Simulation summary

1. monoclinic CaAl2O4 (P2_1/m): r2SCAN mean atomic volume 11 Å3/atom; vs experiment: CaAl2O4 (P21/c): volume 12.73 Å³/atom (diffraction)
2. monoclinic Rb2Au5In3 (C2/m): r2SCAN mean atomic volume 26 Å3/atom
3. tetragonal BaO3 (P-42_1m): r²SCANh calculated E_gap 3.9 eV
4. rhombohedral Sr2LaIrO6 (R-3): r2SCAN density 6.75 g/cm^3, decomposition energy (negative if stable) 40 meV per atom, energy of cohesion 5.67 eV atom⁻¹, DOS at the Fermi level 0.17 per eV per atom
5. stibnite Sb2S3 (Pnma), (100) surface: r²SCAN+rVV10 surface energy γ 0.2 J m⁻²
6. Co9FeO20 (P-1): r²SCAN+U+rVV10 elastic shear modulus 42 GPa, elastic modulus (E) 106 GPa
7. CrVO4-type VPO4: r2SCAN bulk modulus 119 GPa
8. monoclinic SiP2O7 (010) (P2_1/c): r²SCAN+rVV10 surface energy γ 1.1 J m⁻²
9. tetragonal ordered Hf0.8Ti0.2C (I4/m): r2SCAN elastic shear modulus 190 GPa, elastic modulus (E) 453 GPa
10. cubic MnNi7 (Fm-3m): r2SCAN mean atomic volume 11 Å3/atom
11. tetragonal Ag2MgSnS4 (001) (P-42m): r2SCAN IP 5.5 eV
12. rhombohedral Th2TiAl3 (R-3m): r2SCAN mean atomic volume 22 Å3/atom
13. orthorhombic Ag3PSe4 (010) (Pmn2_1): r2SCAN surface energy γ 0.1 J m⁻²
14. monoclinic ZnRuO4 (P2/c), nonmagnetic calculation: r2SCAN calculated E_gap 0.0 eV
15. monoclinic Rb2Ge2Se5 (C2/c): r²SCAN+rVV10 total magnetic moment per atom 0.0 μ_B/atom
16. orthorhombic Th3CoSi2 (Pnma): r2SCAN mean atomic volume 23 Å3/atom
17. hexagonal TaSe2 (P-6m2): vdW-DF3-opt2 E_form -0.8 eV atom⁻¹
18. ZnSc2O4 (Fd-3m), (310) surface: r2SCAN surface energy γ 1.5 J m⁻²
19. orthorhombic AlSiCN (Pmn2_1): AFQMC on cohesion (with the RPA's size correction) auxiliary-field QMC cohesive energy E_coh 6.11 eV atom⁻¹, proportion of the cohesion energy arising from correlation effects 33 %
20. triclinic Y2CuGe4O12 (P-1): r²SCAN+U E_form -2.4 eV atom⁻¹
21. Ba2Cu2VF12 (P-1): r²SCAN+U density 4.94 g/cm^3, decomposition energy (negative if stable) 7 meV per atom
22. barringerite (Fe2P): r2SCAN elastic shear modulus 117 GPa, elastic modulus (E) 300 GPa
23. FeRh10B3 (Fm-3m): r2SCAN max. atomic moment 3.54 μB, magnetization 0.54 T, abs(P(EF)) 32 %, FM stabilisation energy against the most favourable competing order 100.1 meV per magnetic atom
24. hexagonal CaP (P-62m): the RPA on formation and cohesion (on r²SCAN's orbitals) atomisation energy per atom within the random phase approximation (RPA) 3.66 eV atom⁻¹, ΔEf^RPA -1.21 eV atom⁻¹
25. tetragonal BaWO4: HSE06 calculated lowest direct bandgap 6.47 eV, density 6.29 g/cm^3, decomposition energy (negative if stable) -113 meV per atom; vs experiment: density 6.35 g/cm³ (tetragonal)
26. α-SnS (Pnma): r²SCAN+rVV10 interlayer slip barrier per unit area 9.85 meV/Å², sliding energy barrier (higher value if there are two interlayer gaps) 9.85 meV/Å²
27. CrTi2O5 (P-1): r²SCAN+U density 4.48 g/cm^3, decomposition energy (negative if stable) -1 meV per atom
28. cubic Mn23C6 (Fm-3m): r2SCAN E_form 0.0 eV atom⁻¹
29. hexagonal Lu3Co11B4 (P6/mmm): r2SCAN calculated E_gap 0.0 eV
30. As4S3 (Pnma): HSE06+D3 calculated E_gap 2.5 eV
31. hexagonal TbAuGe (P6_3mc): r2SCAN (remark: 4f moments left out) total magnetic moment per atom 0.0 μ_B/atom
32. tetragonal Ag3SbS4 (I-42m): r2SCAN total magnetic moment per atom 0.0 μ_B/atom